Computed values

| Crystal | Symmetry | expt. | Functional | Remark | Result |
|---|---|---|---|---|---|
| Sr4OI6 | P63mc | volume = 35.77 Å³/atom (150 K, diffraction) | r²SCAN+rVV10 | - | volume 34.8 Å³ per atom |
| AuBiCl6 | P-1 | - | r²SCAN+rVV10 | - | electrons per atom (filled shells, Bi 6s) 2.0; band centre from the valence band top (filled shells, Bi 6s) -8.73 eV; electrons per atom (filled shells, Bi 6p) 1.8; electrons per atom (filled shells, Au 5d) 9.0; band centre from the valence band top (filled shells, Au 5d) -3.62 eV; electrons per atom (filled shells, Cl 3p) 5.4 |
| TiI2Cl | Amm2 | - | r²SCAN+U+rVV10 | - | hole mass (along a) 1.3 m_e; hole mass (along c) 25 m_e; hole mass (along b) 25 m_e |
| Ni3Fe | Cmmm | Ni3Fe (phase not stated): Debye temperature = 400 K (calorimetric, approximate value, specific heat) | r2SCAN | metallic, and in good metals electrons carry most of the heat | bulk over shear modulus 2.17; longitudinal sound speed 6.16 km/s; transverse sound speed 3.30 km/s; mean sound speed 3.68 km/s; Debye temperature 495 K; minimum lattice thermal conductivity 1.4 W/(m K) |
| PtSiP | P21 | - | r2SCAN | - | formation energy -0.60 eV per atom |
| VNi4Ge | C2/m | - | r2SCAN | - | bulk modulus 219 GPa |
| C10H10N2O | P-1 | - | r²SCAN+rVV10 | - | distance to the next valence band 0.08 eV |
| Al8Mn4Ce | I4/mmm | - | r2SCAN | - | electrons per atom (filled shells, Ce 5d) 2.8; band centre from the Fermi level (filled shells, Ce 5d) -2.59 eV; electrons per atom (filled shells, Ce 4f) 1.1; band centre from the Fermi level (filled shells, Ce 4f) -0.45 eV; electrons per atom (filled shells, Mn 3d) 5.8; band centre from the Fermi level (filled shells, Mn 3d) -2.50 eV |
| SrAuAl4 | Cmcm | - | r2SCAN | - | wavelength (dip in reflectance) 520 nm; reflectance (dip in reflectance) 60 % |
| Ir4La8Ca | C2/m | - | r2SCAN | - | plasma frequency 1.88 eV; rms Fermi velocity 2.48 ×10⁵ m/s; resistivity times mean free path 37.4 ×10⁻¹⁶ Ω m²; lowest plasma frequency 1.68 eV; highest plasma frequency 2.08 eV; resistivity times mean free path along best axis 32.2 ×10⁻¹⁶ Ω m² |
| GaIn5Sc6 | Cmmm | - | r2SCAN | - | states at the Fermi level per eV per atom of its element (Sc 3d) 0.83; states at the Fermi level per eV per atom of its element (In 5s) 0.019; states at the Fermi level per eV per atom of its element (In 5p) 0.19; states at the Fermi level per eV per atom of its element (Ga 4s) 0.024; states at the Fermi level per eV per atom of its element (Ga 4p) 0.19 |
| CaF2-type UN2 | - | - | r2SCAN | - | bulk over shear modulus 2.64; longitudinal sound speed 5.79 km/s; transverse sound speed 2.91 km/s; mean sound speed 3.26 km/s; Debye temperature 422 K; minimum lattice thermal conductivity 1.2 W/(m K) |
| ZnAg2Y3 | P4/mmm | - | r2SCAN | - | mean Bader basin volume (Y) 17.4 Å³; mean Bader basin volume (Ag) 30.3 Å³; mean Bader basin volume (Zn) 27.6 Å³ |
| Ti3V2Ga3 | P63/mcm | - | r2SCAN | - | quadrupole coupling size (V) 5.21 MHz; highest NQR line (V) 1.12 MHz; field gradient Vzz (Ga) 5.88 ×10²¹ V/m²; field gradient's asymmetry (Ga) 0.40; quadrupole coupling size (Ga) 24.3 MHz; highest NQR line (Ga) 12.5 MHz |
| Cr2PdBaO8 | P-3 | - | r2SCAN | - | elastic constant (C11) 51.7 GPa; elastic constant (C12) 1.3 GPa; elastic constant (C13) 25.4 GPa; elastic constant (C33) 72.1 GPa; elastic constant (C44) 36.6 GPa; elastic constant (C14) 6.2 GPa |
| KAgFeBr5 | C2/c | - | HSE06 | - | theoretical band gap 1.71 eV |
| BiAs2S4 | P1 | - | r²SCAN+rVV10 shifted to the HSE06 gap | - | refractive index at long wavelengths 3.11; electronic permittivity 9.69; refractive index at 589 nm 3.85; birefringence at long wavelengths 0.329; birefringence at 589 nm 0.617; onset of direct absorption at 1 per μm 1.99 eV |
| NdCsS2 | R-3m | - | r²SCAN+rVV10 | - | electron mass (in the ab plane) 0.47 m_e; electron mass (along c) 0.61 m_e |
| ZnNa6S4 | P63mc | band gap = 3.47 eV (diffuse reflectance) | HSE06 | - | theoretical least direct gap 3.24 eV; theoretical band gap with spin-orbit coupling 3.24 eV |
| Ni2TaMg | P4/mmm | - | r2SCAN | - | elastic constant (C11) 153 GPa; elastic constant (C12) 106 GPa; elastic constant (C13) 113 GPa; elastic constant (C33) 184 GPa; elastic constant (C44) 94.4 GPa; elastic constant (C66) 50.8 GPa |
| Ca3SbTe | Cmce | - | r²SCAN+rVV10 | - | electrons per atom (filled shells, Sb 5s) 1.8; band centre from the valence band top (filled shells, Sb 5s) -9.27 eV; electrons per atom (filled shells, Sb 5p) 4.9; band centre from the valence band top (filled shells, Sb 5p) -2.29 eV; electrons per atom (filled shells, Te 5s) 1.9; band centre from the valence band top (filled shells, Te 5s) -12.20 eV |
| CuMgAs | P4/nmm | - | r2SCAN | - | bulk modulus 87 GPa |
| ZnIr4Y2Ge3 | P-4m2 | - | r2SCAN | - | field gradient Vzz (Y) 2.59 ×10²¹ V/m²; field gradient's asymmetry (Y) 0.06; field gradient Vzz (Zn) -0.81 ×10²¹ V/m²; field gradient's asymmetry (Zn) 0.00; quadrupole coupling size (Zn) 2.39 MHz; highest NQR line (Zn) 0.718 MHz |
| YO | R-3m | - | r2SCAN | - | colour CIELAB (L*) 73; colour CIELAB (a*) -6; colour CIELAB (b*) -2; colour CIELAB (C*) 6 |
| Mg3Si2As4 | C2/c | - | r2SCAN | - | energy above hull 79 meV/atom; cohesive energy 3.31 eV/atom; density 3.87 g/cm³ |
| ReKF8 | P4/nmm | - | r2SCAN | - | distance to the next valence band 0.00 eV |
| BiAuK4 | C2/c | - | r2SCAN | - | mean Bader basin volume (K) 27.0 Å³; mean Bader basin volume (Au) 44.6 Å³; mean Bader basin volume (Bi) 89.6 Å³ |
| Hg2RbF5 | Cmcm | - | r²SCAN shifted to the HSE06 gap | - | refractive index at long wavelengths 1.60; electronic permittivity 2.56; refractive index at 589 nm 1.63; birefringence at long wavelengths 0.047; birefringence at 589 nm 0.056; Abbe number 28 |
| Y8GeTe3S3 | R-3m | - | r²SCAN+rVV10 | - | nearest neighbours (Y–S) 2.73 Å; nearest neighbours (Y–Ge) 2.83 Å; nearest neighbours (Y–Te) 3.07 Å |
| InYSe3 | R3m | - | r²SCAN+rVV10 | - | energy above hull 26 meV/atom; cohesive energy 4.43 eV/atom; density 5.12 g/cm³ |
| Ir4Ru4Fe | I4/mmm | - | r2SCAN | - | nearest neighbours (Ru–Ru) 2.61 Å; nearest neighbours (Ir–Ir) 2.67 Å; nearest neighbours (Fe–Ir) 2.69 Å |
| Zn2Ba | C2/c | - | r2SCAN | - | nearest neighbours (Zn–Zn) 2.70 Å; nearest neighbours (Ba–Zn) 3.30 Å |